Computed values

At the DFT-PBEsol level, ordered Sc0.6Al0.4N in Immm (remark: without LO-TO splitting) shows a highest zone-center phonon frequency of 704 cm-1.
According to DFT-r2SCAN, alpha-Mg has a volume of 22 Å³/atom. In experiments on Mg (P63/mmc), the volume is 23.24 Å³/atom (diffraction).
At the DFT-PBEsol level, cubic perovskite GaLaO3 (remark: doubtful) shows a hole mass (harmonic mean over directions) of 0.977 m_e.
At the DFT-PBE level, Co in Fd-3m shows a lattice constant a of 6.512 Å, a density of 8.504 g/cm³ and a mean distance to the nearest neighbour of 2.435 Å. When Co (hexagonal, P63/mmc) is measured, the density is 8.9 g/cm³ (298 K).
According to TPSS, Ti3MoAl8 in Amm2 (+1.5% uniaxial strain along [100]) has a density of states within about 0.4 eV of the Fermi level of 0.554 states/eV per atom.
At the DFT-PBEsol level, ordered PbS0.5Se0.5 in P3m1 shows a hole mass (harmonic mean over directions) of 0.256 m_e, an elastic constant C11 of 55.25 GPa, an elastic constant C12 of 57.31 GPa, an elastic constant C13 of 10.19 GPa and an elastic constant C33 of 72.60 GPa.
At the MACE-MPA-0 (machine-learned potential) level, SnCdO3 in C2/m ((001) plane strained biaxially by +1%) shows a volume of 15 Å³/atom.
According to DFT-PBEsol, an isolated sheet of W2Nb2S4Te3Se has a formation energy of -0.6 eV/atom.
According to HSEsol, ZnMn2Te3 in P-3m1 (under uniaxial strain of -1.5% in the [0001] direction) has a largest spin moment on one atom of 4.375 μB.
According to DFT-PBEsol, RuSe2 in Pnnm has a longest distance from Ru to its first shell of neighbours of 2.456 Å.
At the PET-MAD-S 1.6 (machine-learned potential) level, CuGaRbP2 in P-4m2 shows a lowest optical phonon at the zone centre (negative if imaginary) of 44.78 cm⁻¹.
At the DFT-PBEsol level, Ag2CuSn in P21/m (+2% biaxial strain in the (001) plane) shows a density of states within about 0.2 eV of the Fermi level of 0.255 states/eV per atom and a mean in-plane stress, positive in tension of 1.504 GPa.
According to PET-OMat-S (machine-learned potential), VCrSe2 in C2/m (+2.4% uniaxial strain along [010], other dimensions held) (remark: doubtful) has an energy relative to the unstrained cell of 3.148 meV/atom and a uniaxial stress, positive in tension of 2.197 GPa.
At the PBEsol+U level, O3-CrKS2 ((0001) plane strained biaxially by -3.6%) shows a net magnetic moment of 0.8 μB/atom.
According to DFT-PBE, In6SbBi5 in Pmm2 ((001) plane strained biaxially by -1%) has a lattice constant a of 4.928 Å, a lattice constant b of 14.78 Å, a lattice constant c of 5.062 Å, a density of 8.359 g/cm³, a mean distance to the nearest neighbour of 3.116 Å and a shortest distance from In to its first shell of neighbours of 3.066 Å.
At the PET-MAD-S 1.6 (machine-learned potential) level, VTa3O10 in Pm shows a volume of 13 Å³/atom.